Simulation summary

At the PBE level, AlLi2Zn (F-43m, cubic) (1 + 1 superlattice) shows a near-Fermi-level density of states (DOS, window half-width ≈ 0.4 eV) of 0.234 states/eV per atom, a GH of 40.88 GPa, a VRH-averaged elastic modulus E of 95.65 GPa, a maximum zone-centre vibrational frequency of the computational cell of 422.0 1/cm, a ν_VRH of 0.170 and a longitudinal sound speed in the polycrystalline material of 5.911 km s⁻¹.

At the PBEsol level, OsP2 (Immm) shows a near-Fermi-level density of states (DOS, window half-width ≈ 0.4 eV) of 0.457 states/eV per atom, a maximum zone-centre vibrational frequency of the computational cell of 389.2 1/cm, a Drude ħω_p (rms average over x, y and z) of 7.211 eV and a direction-averaged resistivity scaling figure of merit (ρ0λ) of 8.678 10⁻¹⁶ Ω m².

At the PBE level, palladium (Pd) (Fm-3m, cubic) (remark: doubtful) shows a near-Fermi-level density of states (DOS, window half-width ≈ 0.4 eV) of 1.667 states/eV per atom.

At the LDA level, N2ScTi (P4/mmm, tetragonal) shows a near-Fermi-level density of states (DOS, window half-width ≈ 0.4 eV) of 0.268 states/eV per atom and an enthalpy of mixing ΔH_mix from the Fm-3m end members TiN and ScN of 18.27 meV/atom.

According to optB88-vdW, Ag3Pt (Pm-3m) has a near-Fermi-level density of states (DOS, window half-width ≈ 0.4 eV) of 0.303 states/eV per atom and a mixing energy relative to Pt and Ag in the Fm-3m structure of 14.46 meV/atom.

According to PBEsol, MgPbS2 (P4/mmm, tetragonal) has a near-Fermi-level density of states (DOS, window half-width ≈ 0.4 eV) of 0.037 states/eV per atom and an enthalpy of mixing ΔH_mix from the Fm-3m end members PbS and MgS of 166.5 meV/atom.

At the LAK level, TaNb (Pm-3m) shows a near-Fermi-level density of states (DOS, window half-width ≈ 0.4 eV) of 1.251 states/eV per atom.

As measured, ZrB2 (P6/mmm) has a shear modulus of 225 GPa (ceramic), a Young's modulus of 489 GPa (AlB2 type (C32), ceramic, 99.8% dense), a C11 of 568 GPa (hexagonal), a C12 of 56.9 GPa (single crystal, 300 K) and a C13 of 121 GPa (hexagonal). At the PBEsol level, AlB2-type zirconium boride shows a near-Fermi-level density of states (DOS, window half-width ≈ 0.4 eV) of 0.100 states/eV per atom, a GH of 243.0 GPa, a VRH-averaged elastic modulus E of 551.1 GPa, a C11 of 586.9 GPa, a C12 of 57.02 GPa and a C13 of 129.2 GPa.